* HfTiGeSi₃ (C2), under uniaxial strain of +0.5% in the [100] direction: PBEsol V/N 15.3 Å³ per atom
* KNbO₃ (Pm-3m): HSE06@PBE calculated lowest direct bandgap 4.007 eV
* Ni₃ISn₂N (R3m): PBEsol V/N 17.0 Å³ per atom
* GeSiO₄ (P6₃), (0001) plane strained biaxially by -3%: vdW-DF-cx calculated band gap 4.23 eV
* NbTi₅O₁₂ (C2/m): PET-MAD-S 1.6 (machine-learned potential) V/N 10.6 Å³ per atom
* rutile WO₂, (110) plane strained biaxially by -1%: PBEsol (remark: doubtful) strain energy per atom 5.611 meV/atom
* BaCaF₄ (P4/mmm), using the BaSrF₄ cell parameters: GW (G0W0 from PBE) calculated band gap 9.09 eV
* B31 NiSi, (001) plane strained biaxially by -1%: LDA electronic DOS in a window of about ±0.2 eV centered on the Fermi energy 0.265 states/eV per atom, mean in-plane stress (negative in compression) -3.581 GPa
* Hf₂ZrTiO₈ (Pmm2), at 5 gigapascals: PBE calculated lowest direct bandgap 2.321 eV
* PbGe₉ (Imm2): GFN1-xTB (tight binding) electronic DOS in a window of about ±0.2 eV centered on the Fermi energy 0.046 states/eV per atom, arithmetic mean of the Voigt and Reuss shear moduli 28.67 GPa, VRH Young's modulus 74.94 GPa
* Ge₂HfSiO₆ (P4/mmm), using the Ge₂HfTiO₆ cell parameters: LDA calculated lowest direct bandgap 1.165 eV
* Ru₃Si (Fm-3m): r2SCAN (remark: doubtful) V/N 13.6 Å³ per atom
* Ba₃ZrTi₂Se₉ (P4mm): r2SCAN electronic DOS in a window of about ±0.4 eV centered on the Fermi energy 0.177 states/eV per atom
* cubic perovskite CsMgF₃, under uniaxial strain of +1.5% in the [111] direction: MACE-MPA-0 (machine-learned potential) strain energy per atom 1.149 meV/atom, longitudinal stress in uniaxial tension (+) or compression (−) 1.599 GPa
* MoGeO₄ (I-4m2): LDA V/N 11.5 Å³ per atom
* MgCoO₂ (Pmn2₁), +2% equibiaxial strain in (010), other strain components zero: PET-OMat-S (machine-learned potential) strain energy per atom 7.524 meV/atom, mean in-plane stress (negative in compression) 4.636 GPa
* B₄AlNSb₄ (R3m): PBEsol arithmetic mean of the Voigt and Reuss shear moduli 70.68 GPa, VRH Young's modulus 173.8 GPa, c11 216.2 GPa, c12 60.80 GPa, c13 40.40 GPa, c33 246.7 GPa
* Sc₂InAlN₄ (Pmmm), at 10 gigapascals: PBE hole effective mass (harmonic mean over directions) 0.421 m0
* Sn₃GeSi₂N₈ (Pm), (001) plane strained biaxially by -1%: PBE strain energy per atom 2.138 meV/atom, mean in-plane stress (negative in compression) -2.340 GPa
* Eu₆ZnIn (P-6m2): PBEsol (remark: doubtful) electronic DOS in a window of about ±0.2 eV centered on the Fermi energy 1.637 states/eV per atom, spin polarisation near the Fermi level 19.64 %
* NbSiCSn (P3m1): PBE electronic DOS in a window of about ±0.2 eV centered on the Fermi energy 0.837 states/eV per atom
* Si₃C₂Ge (I-4m2), (001) plane strained biaxially by -4.5%: LDA electronic DOS in a window of about ±0.2 eV centered on the Fermi energy 0.291 states/eV per atom, mean in-plane stress (negative in compression) -9.277 GPa
* LaIn₂Sn (P4/mmm): PET-MAD-S 1.6 (machine-learned potential) c44 27.62 GPa, Poisson's ratio from the Hill-averaged bulk and shear moduli 0.249, longitudinal wave velocity of the polycrystalline aggregate 3.171 km/s, aggregate shear-wave velocity V_S 1.833 km/s, Debye temperature from elastic wave velocities 202.8 K
* L1₀-ordered AuAg: MS2 (remark: doubtful) mean Fermi velocity ⟨v_F⟩ 11.82 10⁵ m/s
* Bi₄Sb₂Te₉ (C2/m), (001) plane strained biaxially by +4.5%: PET-OMat-S+D3(BJ) (machine-learned potential) strain energy per atom 19.33 meV/atom, mean in-plane stress (negative in compression) 1.912 GPa
* α-CsCl: CHGNet 0.3.0 (machine-learned potential) V/N 37.7 Å³ per atom; vs expt.: volume 34.84 Å³/atom (diffraction)
* Al8Te3Se3S2 (Pm): PET-OMAD-S+D3(BJ) (machine-learned potential) lowest Γ-point phonon frequency excluding acoustic modes (imaginary reported as negative) 22.44 cm-1
* SrPbZr₂O₆ (I-42m), under uniaxial strain of +1% in the [100] direction: SevenNet-0 (machine-learned potential) strain energy per atom 0.763 meV/atom, longitudinal stress in uniaxial tension (+) or compression (−) 1.690 GPa
* NbReSe2Te2 (P2/m): rev-vdW-DF2 calculated density 8.385 g cm⁻³, ⟨d_NN⟩ 2.627 Å, lattice parameter a 5.875 Å, b 3.432 Å, c-axis length 7.028 Å, interaxial angle β in the conventional cell 104.7 degrees
* Ni3Hg2Ga (P4/mmm), +0.75% uniaxial strain along [110]: PBE electronic DOS in a window of about ±0.2 eV centered on the Fermi energy 0.573 states/eV per atom, strain energy per atom 0.226 meV/atom, longitudinal stress in uniaxial tension (+) or compression (−) 0.722 GPa
* Cu₃Se₂ (P4mm): SCAN electronic DOS in a window of about ±0.2 eV centered on the Fermi energy 0.478 states/eV per atom
* A15 Nb₃Sn: PBEsol V/N 18.2 Å³ per atom; vs expt.: volume 18.64 Å³/atom (diffraction)